| formula | space group | case | method | remark | result | expt. |
|---|---|---|---|---|---|---|
| Sn2Ag3Ge3P6 | I-43m, no. 217 | - | DFT-HSE06 | - | computed energy band gap 0.5 eV | - |
| chalcopyrite zinc silicon arsenide | - | - | HSE06, on the structure from r2SCANh | - | high-frequency dielectric constant (HSE06) 10.21 | electronic permittivity 10.308 (in the basal plane) |
| Ag2InBS4 | I-4 | - | DFT-HSE06 | - | magnetic moment per atom 0.0 μ_B/atom | - |
| SnCoNb | F-43m, no. 216 | - | DFT-r2SCAN | - | largest principal value of the r2SCAN BTE lattice thermal conductivity tensor at 300 K 22.63 W m⁻¹ K⁻¹ | - |
| In2AsP(1 1 2) slab | P-4m2, no. 115 | - | DFT-r2SCAN | - | valence band maximum below the vacuum level 5.2 eV | - |
| Ir7Cr3 | Amm2, no. 38 | - | DFT-r2SCAN | - | computed energy band gap 0.0 eV | - |
| corundum-type lutetium sulfide | - | temperature: 300, mass of: Lu, mass: 90.0 | Boltzmann equation in the hybrid HSE06, with Lu's mass set to 90 | - | orientationally averaged κ_ph at T = 300 K from the BTE with HSE06 force constants and an artificial mass for one element 6.84 W m⁻¹ K⁻¹; κ_L along the highest-κ_L direction with one element's mass modified (BTE, HSE06, 300 K) 7.85 W m⁻¹ K⁻¹; lattice thermal conductivity along the least conductive direction at 300 K (BTE, HSE06, atomic mass of one element changed) 6.33 W m⁻¹ K⁻¹; phonon thermal conductivity anisotropy (highest/lowest direction) at 300 K from the Boltzmann equation in HSE06, with mass substitution on one element 1.24; directionally averaged lattice thermal conductivity of the isotopically pure crystal at 300 K from the Boltzmann transport equation using HSE06, with an altered atomic mass for one element 6.85 W m⁻¹ K⁻¹; mean relative phonon linewidth at 300 K (BTE, HSE06, one element's mass changed) 1.53 % | - |
| Y3O4Cl | Cmcm, no. 63 | - | DFT-HSE06 | - | computed energy band gap 5.7 eV | - |
| W2AgTmO8 | C2/m, no. 12 | temperature: 300, mass of: Ag, mass: 7.0 | Boltzmann equation in the hybrid HSE06, with Ag's mass set to 7 | - | κ_C/(κ_P + κ_C) at T = 300 K (phonon BTE, HSE06, mass substitution on one element) 22.58 %; 4ph share of the total scattering rate of heat-carrying phonons at 300 K (HSE06 phonon BTE, mass substitution on one element) 13.9 %; Λ_50% of κ_L accumulation (300 K, BTE, HSE06, one element's mass changed) 12.2 nm; a-axis phonon thermal conductivity κ_ph at T = 300 K from HSE06 Boltzmann transport with one element's mass artificially changed 2.06 W m⁻¹ K⁻¹; BTE-calculated LTC along the b axis at 300 K using the HSE06 hybrid functional with one element assigned a different mass 1.55 W m⁻¹ K⁻¹; c-axis κ_L at 300 K (HSE06, phonon BTE, one element's mass modified) 1.79 W m⁻¹ K⁻¹ | - |
| magnesium germanium arsenide (MgGeAs2) | I-42d, no. 122 | (1 1 0) slab | DFT-r2SCAN | - | surface energy γ 0.7 J/m² | - |
| InTiZrN | P-3m1, no. 164 | - | DFT-r2SCAN | - | heat of formation -1.2 eV atom⁻¹ | - |
| strontium pyroniobate (Sr2Nb2O7) | Cmc2_1, no. 36 | - | DFT-HSE06 | - | computed E_g (direct) 4.42 eV; volumetric mass density 5.15 g/cm3; E_hull (compound itself excluded from the hull) -17 meV/atom | band gap 3.9 eV (layered perovskite), density 5.1 g/cm³ (X-ray density) |
| Cs3Tl7Bi4 | Immm | - | r2SCAN+rVV10 | - | B_0 24 GPa | - |
| Ba3MoO6 | P21/c | - | r2SCAN+U | - | mean atomic volume 17 A^3/atom | - |
| Ti2Gd2O5Te2 | I4/mmm, no. 139 | - | DFT-r2SCAN | the magnetic order is undecided | magnetic moment per atom 0.0 μ_B/atom | - |
| Mo2Y2Si2C | C2/m, no. 12 | - | r2SCAN, from the optical spectrum | - | conduction-electron plasma energy 2.40 eV | - |
| W2Si | Fddd, no. 70 | - | DFT-r2SCAN | - | blueshift of the highest-frequency Raman-active mode under 1% linear compression 25.5 cm⁻¹ | - |
| Pb3La5P | P6_3/mcm, no. 193 | - | DFT-r2SCAN | - | computed energy band gap 0.0 eV | - |
| Cu2In2TeS3 | C2 | (20-1) surface | r2SCAN+rVV10 | - | surface energy γ 0.6 J/m² | - |
| AcSeBr | P2_1/c, no. 14 | - | r2SCAN+rVV10 | - | magnetic moment per atom 0.0 μ_B/atom | - |
| Ba2CoO4 | Pnma | - | DFT-r2SCAN | - | largest local moment 2.90 μ_B; J_s 0.00 T; ferromagnetic stabilization energy relative to the lowest competing magnetic order -19 meV per magnetic atom | Ba2CoO4 (monoclinic, P21/c): ordered moment 2.69 μB (single crystal, for Co, 5 K, single-crystal neutron diffraction) |
| Ir4ThLi | F-43m, no. 216 | - | DFT-r2SCAN | the magnetic order is undecided | magnetic moment per atom 0.1 μ_B/atom | - |
| Sc2O | Fd-3m, no. 227 | - | DFT-r2SCAN | - | heat of formation -2.1 eV atom⁻¹ | - |
| beta-sodium azide | - | - | r2SCANh | - | heat of formation -0.1 eV atom⁻¹ | formation enthalpy 21 kJ/mol |